Simulation summary

Compound & Symmetry & System & Functional & Remark & Result & measured \\
\hline
YV4Si2 & P42/mnm & - & DFT-PBE & - & formation enthalpy -0.4 eV per atom & - \\
NiRu & P3m1 & - & PET-OMat-S (machine-learned potential) & - & atomic volume 13 Å³/atom & - \\
B2 AlRu & Pm-3m & - & WC & - & density of states N(E) averaged over approximately E$_{F}$ ± 0.2 eV 0.793 states/eV per atom; mean carrier speed at the Fermi energy 5.567 10⁵ m/s & - \\
La2O3 & P-4m2 & - & hybrid DFT (HSE06) & - & computed electronic band gap 3.6 eV & La2O3 (P-3m1): band gap = 6.0 eV (indirect, approximate) \\
Mn6IrFeN2 & Fm-3m & - & PET-OMat-S (machine-learned potential) & - & atomic volume 11 Å³/atom & - \\
CdCu$_{2}$S$_{4}$Ti & I$\bar{4}$2m & -2.25% equibiaxial strain in (110), other strain components zero & PET-MAD-S 1.6 (machine-learned potential) & - & min. optical phonon freq. at Γ (imag. as negative) 47.33 cm⁻¹ & - \\
NbS$_{8}$W$_{3}$ & Pm & - & r²SCAN+D3(BJ) & - & mean distance between the sulfur site and the 3 closest atoms 2.445 Å & - \\
CoFe & Amm2 & - & MACE-MPA-0 (machine-learned potential) & - & atomic volume 12 Å³/atom & CoFe (Pm-3m): volume = 11.66 Å³/atom (diffraction) \\
CoNbTe$_{2}$ & - & ultrathin sheet, biaxially strained in plane by +2% & DFT-PBEsol & without LO-TO splitting & highest-frequency Γ mode without LO–TO splitting 301 cm⁻¹ & - \\
CdI$_{4}$Mg & - & ultrathin sheet & PBE+D3 & without LO-TO splitting & highest-frequency Γ mode without LO–TO splitting 257 cm⁻¹ & - \\
indium monoselenide & - & ultrathin sheet, biaxially strained in plane by +0.75% & PET-OMAD-S (machine-learned potential) & - & energy difference ΔE with respect to the unstrained lattice 0.798 meV per atom; mean in-plane stress (σ$_{xx}$ + σ$_{yy}$)/2 (negative in compression) 0.482 N/m & - \\
AlIn$_{2}$P$_{3}$ & I$\bar{4}$m2 & - & GFN1-xTB (tight binding) & - & elastic constant C$_{44}$ 35.67 GPa & - \\